Calculated properties

ScNi2Ge (P63/mmc)
functional: r²SCAN
volume: 14.1 Å3/atom

monoclinic HgCd$_{24}$Be$_{7}$O$_{32}$ (Cm)
functional: HSE06
volume: 13.6 Å3/atom

rhombohedral NaInSe$_{2}$ (R$\bar{3}$m)
functional: r2SCAN+rVV10
volume: 23.6 Å3/atom
lab value: volume = 23.79 Å³/atom (diffraction)

rhombohedral TmBiTe$_{3}$ (R3m)
functional: r2SCAN+D4
volume: 34.2 Å3/atom

rhombohedral Sc$_{8}$C$_{3}$N (R$\bar{3}$m)
functional: r2SCAN+rVV10
volume: 17.1 Å3/atom

tetragonal PrScSi (I4/mmm)
functional: r2SCAN+rVV10
volume: 24.7 Å3/atom

orthorhombic CuGePSe (Pmm2), no spin
functional: r²SCAN
volume: 20.4 Å3/atom

PbGa2Te4 (Cccm)
functional: r2SCAN+rVV10
volume: 31.8 Å3/atom

monoclinic Hf$_{3}$TaN$_{2}$ (P2$_{1}$/m)
functional: r²SCAN
volume: 14.7 Å3/atom

MnGe2Se4 (R-3m)
functional: r2SCAN+rVV10
volume: 21.8 Å3/atom

tetragonal Zr$_{4}$RhGa (I422)
functional: r²SCAN
volume: 19.9 Å3/atom

monoclinic ZrMo$_{2}$O$_{8}$ (zirconium(IV) molybdate) (C2/c)
functional: HSEsol
volume: 12.7 Å3/atom
lab value: volume = 13.00 Å³/atom (diffraction)

wurtz-kesterite copper zinc tin sulfide
functional: r2SCAN+rVV10
volume: 19.6 Å3/atom
lab value: Cu2ZnSnS4 (I-4): volume = 20.02 Å³/atom (293 K, diffraction)

orthorhombic TbReB$_{4}$ (Pbam)
functional: r²SCAN
volume: 10.4 Å3/atom

monoclinic TlLaP$_{2}$S$_{6}$ (P2$_{1}$/c)
functional: r²SCAN
volume: 24.9 Å3/atom

orthorhombic Mg$_{2}$Rh$_{3}$Ga (Cmmm)
functional: r²SCAN
volume: 14.2 Å3/atom